With TM, we obtain for Cs2NbOCl5 (I4mm) a volume of 29 Å³ per atom. Calculations on AgAsS (Pnma) with PBEsol yield a volume of 23 Å³ per atom. Calculations on YPd2Sn (Fm-3m) (at 10 GPa) with PET-OMAD-S (machine-learned potential) yield a volume of 17 Å³ per atom. Measurements on YPd2Sn (Fm-3m) at ambient pressure find a volume of 18.81 Å³/atom (diffraction). Calculations on Li4TiS4 (I-42m) with HSE06 yield a volume of 21 Å³ per atom. Calculations on Li2ScMnSe4 (P2/m) with PET-OMat-S (machine-learned potential) yield a volume of 20 Å³ per atom. Calculations on MgMoO4 (P2_1/c) with GAM yield a volume of 27 Å³ per atom. Experimentally, MgMoO4 (C2/m) has a volume of 13.23 Å³/atom (293 K, diffraction). With LAK, we obtain for NaAsSe2 (R3m) a volume of 24 Å³ per atom. In experiments on NaAsSe2 (Pc), the volume is 25.47 Å³/atom (100 K, diffraction). With BLYP, we obtain for BiAuTe2 (R-3m) a volume of 44 Å³ per atom. Calculations on Zn2CdSe3 (Cmc21) with WC yield a volume of 25 Å³ per atom. Calculations on NbNi (P4/mmm) with r²SCAN yield a volume of 14 Å³ per atom. Calculations on Sc3Ru2Ga (P4/mmm) with optPBE-vdW yield a volume of 17 Å³ per atom. With SevenNet-0 (machine-learned potential), we obtain for LuZnSn2 (P4/nmm) a volume of 23 Å³ per atom. Calculations on CaPdAlSi2 (I-4m2) (+3.6% biaxial strain in the (100) plane) with PBEsol yield a volume of 18 Å³ per atom. Calculations on ordered Mg0.25Zn0.75Se0.75Te0.25 (P3m1) (-0.5% biaxial strain in the (11-20) plane) with HSE06 yield a volume of 25 Å³ per atom. With r²SCAN, we obtain for Ge3Si3C2 (Pmm2) (at 3 GPa) a volume of 15 Å³ per atom. Calculations on Sc4Al3N7 (R3m) with r²SCAN yield a volume of 10 Å³ per atom. With PBEsol+D3(BJ), we obtain for ordered Sr0.5Ca0.5BiO3 (R3) (-2.25% biaxial strain in the (10-10) plane) a volume of 14 Å³ per atom. With r²SCAN, we obtain for LaSbAs2O8 (I-4) a volume of 13 Å³ per atom. Calculations on Mg3Y (Pm-3m) with TM yield a volume of 25 Å³ per atom. Calculations on CaZn2 (Fd-3m) with HSE12s yield a volume of 21 Å³ per atom. Calculations on ordered Sn0.25Si0.75 (P-4m2) (-1.5% uniaxial strain along [100]) with LDA yield a volume of 23 Å³ per atom. Calculations on Mg6Ga3Si2Ge (C2) with HSE06 yield a volume of 20 Å³ per atom. With r²SCAN, we obtain for Sr2PtO4 (Imma) a volume of 16 Å³ per atom. Calculations on Sr2CaO3 (P-3m1) (+0.5% biaxial strain in the (0001) plane) with PET-OMat-S (machine-learned potential) yield a volume of 17 Å³ per atom.